{"compound": "cobalt(II) aluminate spinel", "system": "+1.2% biaxial strain parallel to (001)", "measured": "unstrained CoAl2O4 (spinel, Fd-3m): ordered moment 2.4 μB (powder, for Co, 1.6 K, zero-field 59Co NMR with measured hyperfine coupling)", "method": "DFT (PBEsol)", "highest spin magnetic moment among all atomic sites [Bohr magnetons]": 2.315, "strain energy [meV/atom]": 2.214, "average in-plane stress (tensile positive) [GPa]": 3.109}
{"compound": "CrAgP2Se6", "system": "freestanding sheet", "method": "WC", "highest spin magnetic moment among all atomic sites [Bohr magnetons]": 2.744}
{"compound": "Ba2PVO6", "space_group": "P4/mmm, no. 123", "method": "HSE06 hybrid DFT", "highest spin magnetic moment among all atomic sites [Bohr magnetons]": 1.496}
{"compound": "VLiF3", "space_group": "R-3, no. 148", "method": "DFT (PBEsol)", "highest spin magnetic moment among all atomic sites [Bohr magnetons]": 2.288}
{"compound": "MnBa2OF6", "space_group": "Cc, no. 9", "method": "r2SCAN meta-GGA", "highest spin magnetic moment among all atomic sites [Bohr magnetons]": 2.810}
{"compound": "V2Se3Te", "system": "sheet, +2.4% biaxial strain in its plane", "method": "DFT (PBEsol)", "highest spin magnetic moment among all atomic sites [Bohr magnetons]": 0.947, "strain energy [meV/atom]": 9.819, "average in-plane stress (tensile positive) [N/m]": 2.026}
{"compound": "RhCoTlF6", "space_group": "P42nm, no. 102", "method": "r2SCAN meta-GGA", "highest spin magnetic moment among all atomic sites [Bohr magnetons]": 2.760}
{"compound": "Cr2CaBaO6", "space_group": "P4/mmm, no. 123", "system": "-2% biaxial strain parallel to (001)", "method": "DFT (PBE)", "remark": "not the ground state; doubtful", "highest spin magnetic moment among all atomic sites [Bohr magnetons]": 1.807}
{"compound": "SrNi3Si4O12", "space_group": "C2", "method": "PBE+U", "highest spin magnetic moment among all atomic sites [Bohr magnetons]": 1.810}
{"compound": "rhombohedral chromium sesquiselenide", "space_group": "R-3, no. 148", "system": "(0001) biaxial strain, ε_∥ = +2.4%, ε_⊥ = 0", "measured": "unstrained Cr2Se3 (R-3): ordered moment 2.6 μB (for Cr, 6.5 K, quoted from the magnetic structure study of Adachi et al.)", "method": "r2SCAN meta-GGA", "highest spin magnetic moment among all atomic sites [Bohr magnetons]": 3.272}
{"compound": "Mn4AgO8", "space_group": "R-3m, no. 166", "method": "MS2", "highest spin magnetic moment among all atomic sites [Bohr magnetons]": 2.536}
{"compound": "NaCrW2O8", "space_group": "P2/c", "method": "PBE+U", "highest spin magnetic moment among all atomic sites [Bohr magnetons]": 2.920}
{"compound": "sodium ferrate(V)", "space_group": "Pmn21, no. 31", "system": "+0.8% biaxial strain parallel to (001)", "method": "DFT-LDA", "highest spin magnetic moment among all atomic sites [Bohr magnetons]": 1.921, "strain energy [meV/atom]": 0.459, "average in-plane stress (tensile positive) [GPa]": 0.862}
{"compound": "barium yttrium ruthenium oxide", "space_group": "Fm-3m, no. 225", "measured": "ordered moment 2.2 μB (B-site ordered cubic double perovskite, powder, for Ru, neutron diffraction)", "method": "DFT (PBE)", "highest spin magnetic moment among all atomic sites [Bohr magnetons]": 1.955}
{"compound": "InFeRbF6", "space_group": "Imma, no. 74", "method": "r2SCAN meta-GGA", "highest spin magnetic moment among all atomic sites [Bohr magnetons]": 3.690}
{"compound": "CoYRb4O5", "space_group": "Cmcm, no. 63", "method": "r2SCAN meta-GGA", "highest spin magnetic moment among all atomic sites [Bohr magnetons]": 2.920}